First-principles data

Pb3Mo2F12 in P-6 was studied in r2SCAN, where its mean atomic volume equals 16.3 Å3/atom. Within r2SCAN0, rubidium hexafluorophosphate (RbPF6) in R-3 is found to have a mean atomic volume of 14.0 Å3/atom. ZrReNi2B2 in Cmmm was studied in r2SCAN, where its mean atomic volume equals 11.4 Å3/atom. rubidium orthoborate (Rb3BO3) in Cmcm (non-spin-polarized) was studied in PBE, where its mean atomic volume equals 23.4 Å3/atom. Within r2SCAN, PbCd2Se4 in P-3m1 is found to have a mean atomic volume of 30.9 Å3/atom. Within r2SCAN, FrIO4 in I41/a is found to have a mean atomic volume of 22.9 Å3/atom. In experiments on MgF2 (P42/mnm), the volume is 10.87 Å³/atom (diffraction). Within r2SCAN, rutile magnesium difluoride in P42/mnm is found to have a mean atomic volume of 10.8 Å3/atom. Within r2SCAN+U+rVV10, Tl3CrCl5 in P4bm is found to have a mean atomic volume of 28.2 Å3/atom.